First-principles data

HgInAs in C2/m, ε_[001] = +1.2%, uniaxial by MACE-MPA-0 (machine-learned potential) => cell volume per atom 25.8 A^3/atom
WFe3Ni4 in I4/mmm by MACE-MPA-0 (machine-learned potential) => cell volume per atom 11.7 A^3/atom
TiSnPtSe6 in R3 by r2SCAN+D3(BJ) => cell volume per atom 23.7 A^3/atom
chalcopyrite AgTlTe2 by DFT (PBEsol) => cell volume per atom 34.1 A^3/atom; vs measured: AgTlTe2 (I-4m2): volume = 29.23 Å³/atom (diffraction)
PbSi8C in R3m by PET-MAD-S 1.6 (machine-learned potential) => cell volume per atom 19.7 A^3/atom
PbHgS2 in P21/m by r2SCAN+rVV10 => cell volume per atom 25.3 A^3/atom
Sn2PtS6 in P-3m1 by rev-vdW-DF2 => cell volume per atom 21.4 A^3/atom
CaMgGe in P-62m, +2.4% uniaxial strain along [0001] by DFT-LDA => cell volume per atom 22.1 A^3/atom
La2Pd2Au3 in C2/m by r2SCAN meta-GGA => cell volume per atom 21.7 A^3/atom
C10H10Cl2CdN6O2 in P-1, at 3 gigapascals by r2SCAN+D3(BJ) => cell volume per atom 9.5 A^3/atom
Hf2SiGeO8 in Pmma by DFT (PBEsol) => cell volume per atom 10.6 A^3/atom
Nb6MgPd3 in Amm2 by DFT (PBEsol) => cell volume per atom 16.7 A^3/atom